crystal  space group  system  theory  remark  result  experimental value
orthorhombic CsRb3P2Br10  Pmm2, orthorhombic  -  HSE06  -  volume per atom 37.9 Å^3/atom  -
hexagonal Mn5Au  P-62m, hexagonal  -  OFR2  doubtful  volume per atom 14.8 Å^3/atom  -
tetragonal WRu3CoSi5  P4mm, tetragonal  (001) plane strained biaxially by -2.4%  PBEsol  -  theoretical band gap Eg 0.00 eV  -
orthorhombic CoNi7B4  Cmm2, orthorhombic  -  optB86b-vdW  -  magnetic moment 0.06 Bohr magnetons per atom  -
tetragonal ZrTi2Si2  P4/mbm, tetragonal  ε = -3% along [001], all other strain components zero  r²SCAN  -  theoretical band gap Eg 0.00 eV  -
tetragonal Ca2MgAg4Al3  P-4m2, tetragonal  -  HSE06  -  mean density of states in a window of roughly ±0.2 eV centred on EF 0.380 states/eV per atom  -
Li3AgLu4S8  P-3m1  -  PBEsol  -  strong-absorption onset (α = 10 μm⁻¹) 2.349 eV; R at 589 nm 28.95 %; RI at 589 nm 3.312; imaginary part of the refractive index at 589 nm 0.233; RI at 193 nm 2.448; imaginary part of the refractive index at 193 nm 1.762  -
LaFBr2  R3m  -  SCAN+rVV10  -  volume per atom 26.7 Å^3/atom  -
triclinic Si6CSn4Ge  P1, triclinic  (010) plane strained biaxially by -1%  r²SCAN  -  E_strained − E_unstrained 2.425 meV atom⁻¹; mean biaxial stress (tension positive) -1.760 GPa  -
trigonal Sn7Ge4C  P3m1, trigonal  -  r²SCAN  -  mass density 5.564 g/cm3; mean NN distance 2.575 Å; cell parameter a 4.293 Å; length of lattice vector c 21.19 Å; ⟨d⟩ from the C site to its 4 NNs 2.438 Å  -
cubic RuPd3  Pm-3m, cubic  -  OFR2  doubtful  average band velocity magnitude at EF 3.346 10⁵ m/s  -
tetragonal Au3GaTe4  I-42m, tetragonal  -  PBEsol  -  formation enthalpy -0.07 eV per atom  -
tetragonal MgNiGa  I4mm, tetragonal  -  HSE06  -  theoretical band gap Eg 0.00 eV  -
rhombohedral BaSrLa2CoTe2O12  R3, rhombohedral  -  MACE-MPA-0 (machine-learned potential)  -  volume per atom 13.8 Å^3/atom  -
monoclinic Pb2Cd4Se3Te3  Cm, monoclinic  at 4.5 gigapascals  PBEsol  -  cell parameter a 7.132 Å; b-axis length 12.48 Å; length of lattice vector c 8.128 Å; mass density 7.271 g/cm3; mean NN distance 2.697 Å; shortest Se–neighbor distance in the first coordination shell 2.557 Å  -
hexagonal Hf2FeN  P63/mmc, hexagonal  -  r²SCAN  -  mean density of states in a window of roughly ±0.2 eV centred on EF 0.371 states/eV per atom; spin polarization around the Fermi energy 25.13 %; largest atomic spin magnetic moment 2.067 Bohr magnetons  -
Ca2LaPt2PdSn3  Amm2  -  LDA  doubtful: it includes the strain energy of another functional's geometry  formation enthalpy -0.97 eV per atom  -
cubic NaC  Fm-3m, cubic  -  AM05  -  mean density of states in a window of roughly ±0.2 eV centred on EF 1.097 states/eV per atom; average band velocity magnitude at EF 3.473 10⁵ m/s  -
monoclinic KP3O8  C2/m, monoclinic  -  MACE-MPA-0 (machine-learned potential)  -  volume per atom 13.0 Å^3/atom  -
trigonal Sn4TiSSe9  P3m1, trigonal  -  rVV10  -  formation enthalpy -0.46 eV per atom  -
AgCu2GaTe4  I-42m  -  r²SCAN+D4  -  mean density of states in a window of roughly ±0.2 eV centred on EF 0.606 states/eV per atom  -
hexagonal SrCl2  P63/mmc, hexagonal  -  r²SCAN+D3(BJ)  -  volume per atom 24.5 Å^3/atom  SrCl2 (Fm-3m): volume 28.30 Å³/atom (diffraction)
UO3  P6/mmm  -  r²SCAN  -  volume per atom 13.5 Å^3/atom  UO3 (Pm-3m): volume 17.82 Å³/atom (diffraction)
BaSnHf2O6  Fm-3m  -  PBEsol  -  reciprocal of the direction-averaged inverse hole effective mass 0.869 m_e  -